When Nb2CAs MAX phase in P63/mmc is calculated with RPBE, the isotropic shear modulus is 117 GPa, the isotropic Young's modulus is 292 GPa, the isotropic Poisson's ratio is 0.252, the elastic constant C11 is 318 GPa, the elastic constant C12 is 106 GPa and the elastic constant C13 is 150 GPa.

When titanium carbosilicide MAX phase is calculated with LAK, the isotropic shear modulus is 151 GPa, the isotropic Young's modulus is 360 GPa, the isotropic Poisson's ratio is 0.194, the elastic constant C11 is 384 GPa, the elastic constant C12 is 90.0 GPa and the elastic constant C13 is 109 GPa. In experiments on it, the shear modulus is 139 GPa, the Young's modulus is 322 GPa and the Poisson's ratio is 0.2 (298 K).

When brownmillerite dicalcium ferrite is calculated with DFT (r2SCAN), the isotropic shear modulus is 58.6 GPa, the isotropic Young's modulus is 154 GPa, the isotropic Poisson's ratio is 0.314, the elastic constant C11 is 209 GPa, the elastic constant C12 is 95.1 GPa and the elastic constant C13 is 96.1 GPa.

We ran rVV10 on fcc Ir in Fm-3m and found that its isotropic shear modulus is 204 GPa, its isotropic Young's modulus is 505 GPa, its isotropic Poisson's ratio is 0.238, its elastic constant C11 is 538 GPa, its elastic constant C12 is 213 GPa and its elastic constant C13 is 213 GPa. When Ir (Fm-3m) is measured, the shear modulus is 221 GPa (fcc), the Young's modulus is 517 GPa, the Poisson's ratio is 0.26, the C11 is 580 GPa (fcc, 298 K) and the C12 is 242 GPa (single crystal, 300 K).